Simulation summary

crystal  symmetry  case  theory  remark  result  experimental value
Sr2CaPBi  P4/mmm  -  LDA  -  K_0 37 GPa  -
In3V2O9  P2_1  -  PBE+U  -  volume per atom 12.7 A^3/atom  -
NiRh3  R-3m  using the Co3Ni cell parameters  LDA  -  DOS within ~0.2 eV of E_F 1.231 states/eV per atom; average band velocity magnitude at E_F 4.355 10⁵ m/s; largest atomic spin magnetic moment 0.000 μ_B  -
MoIr7  P-6m2  -  PBEsol  without LO-TO splitting  maximum zone-center phonon frequency (no LO-TO splitting) 214 1/cm  -
LuBiO4  I41/a  -  HSE06  -  calculated minimum vertical band gap 2.526 eV  -
ZrHf4Se8Te2  P3m1  -  r²SCAN+rVV10  -  volume per atom 26.4 A^3/atom  -
MnPt4Al5  P4/mmm  -  PBEsol  -  DOS within ~0.2 eV of E_F 0.486 states/eV per atom; spin polarization near the Fermi level -10.90 %; Voigt–Reuss–Hill shear modulus 33.45 GPa; Young's modulus E in the Hill approximation 94.70 GPa; C11 200.3 GPa; C12 192.2 GPa  -
Mo3NbS7Se  Cm  -  HSE06+D3(BJ)  -  calculated energy band gap 0.00 eV  -
AlNi2V  P4/mmm  +2% biaxial strain parallel to (001)  PBEsol  -  lowest ω_opt(Γ) (< 0 if imaginary) 169.6 1/cm  -
CO2  Pbcn  -  r²SCAN+D4  doubtful  m_h* (harmonic average over directions) 3.591 m0  -
CdCuAgY  F-43m  -  optPBE-vdW  -  lowest ω_opt(Γ) (< 0 if imaginary) 87.01 1/cm  -
Pd2AsTe  P-6m2  -  MACE-MPA-0 (machine-learned potential)  -  K_0 113 GPa  -
Si7GeSn6  Imm2  P = 4 GPa  r²SCAN  -  volume per atom 24.8 A^3/atom  -
Mo2Ta  P6_3/mmc  -  vdW-DF3-opt1  -  volume per atom 16.8 A^3/atom  -
Mn5Rh  Cmmm  -  PBEsol  -  formation energy per atom -0.06 eV per atom  -
C22H10Cl4N2  P-1  at 3 GPa  PET-OMat-S+D3(BJ) (machine-learned potential)  -  volume per atom 10.5 A^3/atom  C22H10Cl4N2 (P-1) at ambient pressure: volume = 12.57 Å³/atom (174 K, diffraction)
ScLiK2Br6  I4/m  -0.75% biaxial strain parallel to (001)  PET-OMat-S (machine-learned potential)  -  volume per atom 30.5 A^3/atom  -
Hg4MgS2Se3  R3m  -2.25% biaxial strain parallel to (0001)  BEEF-vdW  -  total energy per atom referenced to zero strain 6.843 meV/atom; mean biaxial stress (tension positive) -1.663 GPa  -
GaCaP2O8  C2/m  -  PBEsol  -  calculated energy band gap 0.00 eV  -
Ni4MnY2Sb3  P-4m2  -  HSE06  doubtful: it includes the strain energy of another functional's geometry  formation energy per atom -0.71 eV per atom  -
ferrous pyrophosphate (Fe2P2O7)  C2/m  -  r²SCAN  -  largest atomic spin magnetic moment 3.692 μ_B  -
Cu2PtAg  P2/c  -1% biaxial strain parallel to (001)  EAM (force field)  -  total energy per atom referenced to zero strain 2.071 meV/atom; mean biaxial stress (tension positive) -2.477 GPa  -
Li7Rh  Fm-3m  [001], [110] shear strain component = +1.12%  LDA  -  DOS within ~0.2 eV of E_F 0.403 states/eV per atom; total energy per atom referenced to zero strain 0.121 meV/atom; shear stress 0.233 GPa  -
ScYLa2O6  P-6m2  -1% [0001] uniaxial strain  PET-OMat-S (machine-learned potential)  -  total energy per atom referenced to zero strain 1.773 meV/atom; longitudinal stress in uniaxial tension (+) or compression (−) -2.905 GPa  -